Nb4V2C3N3 in P3m1 by PET-OMat-S (machine-learned potential) -> elastic constant C$_{44}$ 107.3 GPa, Poisson's ratio from the Hill-averaged bulk and shear moduli 0.318, v$_L$ (polycrystal) 7.595 km s⁻¹, transverse acoustic velocity v$_T$ in polycrystalline form 3.924 km s⁻¹, Debye temperature derived from elastic moduli 596.7 K
ZrSiTe in P4/nmm by MACE-MPA-0+D3(BJ) (machine-learned potential) -> elastic constant C$_{44}$ 81.11 GPa, Poisson's ratio from the Hill-averaged bulk and shear moduli 0.211, v$_L$ (polycrystal) 5.567 km s⁻¹, transverse acoustic velocity v$_T$ in polycrystalline form 3.369 km s⁻¹, Debye temperature derived from elastic moduli 406.0 K
ZrSiC$_2$ in R3m by PET-OMat-S (machine-learned potential) -> elastic constant C$_{44}$ 22.81 GPa, Poisson's ratio from the Hill-averaged bulk and shear moduli 0.341, v$_L$ (polycrystal) 7.162 km s⁻¹, transverse acoustic velocity v$_T$ in polycrystalline form 3.518 km s⁻¹, Debye temperature derived from elastic moduli 493.4 K
LiCaP in P$\bar{6}$2m by PET-OMat-S (machine-learned potential) -> elastic constant C$_{44}$ 46.05 GPa
LiInSe$_2$ in P3m1 by DFT-LDA -> elastic constant C$_{44}$ 8.92 GPa, Poisson's ratio from the Hill-averaged bulk and shear moduli 0.341, v$_L$ (polycrystal) 3.385 km s⁻¹, transverse acoustic velocity v$_T$ in polycrystalline form 1.663 km s⁻¹, Debye temperature derived from elastic moduli 190.4 K [experimental value: LiInSe2 (Pna21): Debye temperature 265 K (calorimetric, adiabatic microcalorimetry from 2 K)]
BiF3 in Pm-3m by r2SCAN meta-GGA -> elastic constant C$_{44}$ 6.30 GPa, Poisson's ratio from the Hill-averaged bulk and shear moduli 0.353
La2ZnSiO6 in P4/mmm by SevenNet-l3i5 (machine-learned potential) -> elastic constant C$_{44}$ 61.79 GPa
Ru$_2$Nb$_3$N$_5$ in R$\bar{3}$m by PET-OMAD-S (machine-learned potential) -> elastic constant C$_{44}$ 131.0 GPa, Poisson's ratio from the Hill-averaged bulk and shear moduli 0.311, v$_L$ (polycrystal) 6.955 km s⁻¹, transverse acoustic velocity v$_T$ in polycrystalline form 3.644 km s⁻¹, Debye temperature derived from elastic moduli 561.5 K
Sc2YAlO6 in P-6m2 by SevenNet-l3i5+D3(BJ) (machine-learned potential) -> elastic constant C$_{44}$ 66.76 GPa, Poisson's ratio from the Hill-averaged bulk and shear moduli 0.356, v$_L$ (polycrystal) 7.626 km s⁻¹, transverse acoustic velocity v$_T$ in polycrystalline form 3.607 km s⁻¹, Debye temperature derived from elastic moduli 522.6 K
Ga$_2$InSbAs$_2$ in P3m1 by vdW-DF-C09 -> elastic constant C$_{44}$ 23.84 GPa, Poisson's ratio from the Hill-averaged bulk and shear moduli 0.274, calculated Vickers hardness (empirical relation) 4.230 GPa, v$_L$ (polycrystal) 4.106 km s⁻¹, transverse acoustic velocity v$_T$ in polycrystalline form 2.291 km s⁻¹, Debye temperature derived from elastic moduli 252.3 K
Fe in Fm$\bar{3}$m by DFT-LDA (remark: doubtful) -> elastic constant C$_{44}$ 284.9 GPa, Poisson's ratio from the Hill-averaged bulk and shear moduli 0.253, v$_L$ (polycrystal) 8.061 km s⁻¹, transverse acoustic velocity v$_T$ in polycrystalline form 4.634 km s⁻¹, Debye temperature derived from elastic moduli 719.5 K [experimental value: Fe (Im-3m): longitudinal speed of sound 5.95 km/s (polycrystal, 295 K), transverse speed of sound 3.11 km/s (polycrystal, 300 K); Fe (α, Im-3m): Debye temperature 460 K (calorimetric, specific heat); Fe (α, bcc, Im-3m): Poisson's ratio 0.29]
ordered HgSe$_{0.5}$S$_{0.5}$ in P$\bar{4}$m2 by rev-vdW-DF2 -> elastic constant C$_{44}$ 15.39 GPa, Poisson's ratio from the Hill-averaged bulk and shear moduli 0.393, v$_L$ (polycrystal) 2.926 km s⁻¹, transverse acoustic velocity v$_T$ in polycrystalline form 1.227 km s⁻¹, Debye temperature derived from elastic moduli 134.9 K
ScGaAl$_2$Se$_6$ in R3 by MACE-MPA-0 (machine-learned potential) -> elastic constant C$_{44}$ 22.94 GPa, Poisson's ratio from the Hill-averaged bulk and shear moduli 0.328, v$_L$ (polycrystal) 4.516 km s⁻¹, transverse acoustic velocity v$_T$ in polycrystalline form 2.285 km s⁻¹, Debye temperature derived from elastic moduli 272.0 K
Hf$_3$VWC$_5$ in R3m by PET-OMat-S (machine-learned potential) -> elastic constant C$_{44}$ 202.7 GPa, Poisson's ratio from the Hill-averaged bulk and shear moduli 0.223, v$_L$ (polycrystal) 6.439 km s⁻¹, transverse acoustic velocity v$_T$ in polycrystalline form 3.844 km s⁻¹, Debye temperature derived from elastic moduli 564.1 K
InGaSb2 in P3m1, on the lattice of InAlSb2 by GGA-PBEsol -> elastic constant C$_{44}$ 19.75 GPa, Poisson's ratio from the Hill-averaged bulk and shear moduli 0.271, v$_L$ (polycrystal) 3.691 km s⁻¹, transverse acoustic velocity v$_T$ in polycrystalline form 2.070 km s⁻¹, Debye temperature derived from elastic moduli 216.4 K
ordered Ge$_{0.2}$Si$_{0.8}$C in I$\bar{4}$m2 by PET-MAD-S 1.6 (machine-learned potential) -> elastic constant C$_{44}$ 224.7 GPa, Poisson's ratio from the Hill-averaged bulk and shear moduli 0.169, calculated Vickers hardness (empirical relation) 25.83 GPa, v$_L$ (polycrystal) 10.60 km s⁻¹, transverse acoustic velocity v$_T$ in polycrystalline form 6.693 km s⁻¹, Debye temperature derived from elastic moduli 996.5 K
Co2NiAg in I4/mmm by EAM (force field) -> elastic constant C$_{44}$ 65.10 GPa, Poisson's ratio from the Hill-averaged bulk and shear moduli 0.371
MgCu$_5$S$_3$Se$_3$ in P3m1 by PET-MAD-S 1.6 (machine-learned potential) -> elastic constant C$_{44}$ 14.15 GPa, Poisson's ratio from the Hill-averaged bulk and shear moduli 0.390, v$_L$ (polycrystal) 4.576 km s⁻¹, transverse acoustic velocity v$_T$ in polycrystalline form 1.942 km s⁻¹, Debye temperature derived from elastic moduli 242.9 K
InBiCr2O6 in R3 by PET-OMat-S (machine-learned potential) -> elastic constant C$_{44}$ 67.15 GPa
Ga4TeSe3 in P3m1 by rVV10 -> elastic constant C$_{44}$ 7.86 GPa
ordered Mg$_{0.25}$Cd$_{0.5}$Zn$_{0.25}$S in P3m1 by PET-MAD-S 1.6 (machine-learned potential) -> elastic constant C$_{44}$ 16.61 GPa, Poisson's ratio from the Hill-averaged bulk and shear moduli 0.356, v$_L$ (polycrystal) 4.706 km s⁻¹, transverse acoustic velocity v$_T$ in polycrystalline form 2.223 km s⁻¹, Debye temperature derived from elastic moduli 261.1 K
MgB$_2$TiO$_6$ in R$\bar{3}$ by MACE-MPA-0 (machine-learned potential) -> elastic constant C$_{44}$ 61.94 GPa
ordered Mg$_{0.6}$Zn$_{0.4}$Se in I4/mmm by MACE-MPA-0+D3(BJ) (machine-learned potential) -> elastic constant C$_{44}$ 41.12 GPa, Poisson's ratio from the Hill-averaged bulk and shear moduli 0.247, v$_L$ (polycrystal) 5.104 km s⁻¹, transverse acoustic velocity v$_T$ in polycrystalline form 2.959 km s⁻¹, Debye temperature derived from elastic moduli 364.2 K
fluorite-type PtGa$_2$ by GGA-PBEsol -> elastic constant C$_{44}$ 30.08 GPa
RhCo$_4$ in R$\bar{3}$m by PET-OMat-S (machine-learned potential) -> elastic constant C$_{44}$ 87.27 GPa
RbYMo$_2$O$_6$ in P4/mmm by PET-OMat-S (machine-learned potential) -> elastic constant C$_{44}$ 52.34 GPa
MnFePtPd$_9$ in P3m1 by MACE-MPA-0 (machine-learned potential) -> elastic constant C$_{44}$ 53.35 GPa
In6N3P2As in P3m1 by MACE-MPA-0 (machine-learned potential) -> elastic constant C$_{44}$ 20.22 GPa, Poisson's ratio from the Hill-averaged bulk and shear moduli 0.339, calculated Vickers hardness (empirical relation) 4.068 GPa, v$_L$ (polycrystal) 4.427 km s⁻¹, transverse acoustic velocity v$_T$ in polycrystalline form 2.183 km s⁻¹, Debye temperature derived from elastic moduli 263.5 K
Hg$_6$S$_5$Se in P3m1 by GGA-PBEsol (remark: doubtful) -> elastic constant C$_{44}$ 13.11 GPa, Poisson's ratio from the Hill-averaged bulk and shear moduli 0.385, v$_L$ (polycrystal) 3.184 km s⁻¹, transverse acoustic velocity v$_T$ in polycrystalline form 1.378 km s⁻¹, Debye temperature derived from elastic moduli 156.2 K
AuNi$_3$ in R$\bar{3}$m by EAM (force field) -> elastic constant C$_{44}$ 39.16 GPa, Poisson's ratio from the Hill-averaged bulk and shear moduli 0.360, v$_L$ (polycrystal) 3.907 km s⁻¹, transverse acoustic velocity v$_T$ in polycrystalline form 1.827 km s⁻¹, Debye temperature derived from elastic moduli 262.1 K
Sc$_2$PCl$_3$ in P4/mmm by MACE-MPA-0 (machine-learned potential) -> elastic constant C$_{44}$ 17.00 GPa, Poisson's ratio from the Hill-averaged bulk and shear moduli 0.251, v$_L$ (polycrystal) 6.028 km s⁻¹, transverse acoustic velocity v$_T$ in polycrystalline form 3.477 km s⁻¹, Debye temperature derived from elastic moduli 402.5 K
wurtzite InP in P63mc by Vashishta (force field) -> elastic constant C$_{44}$ 30.38 GPa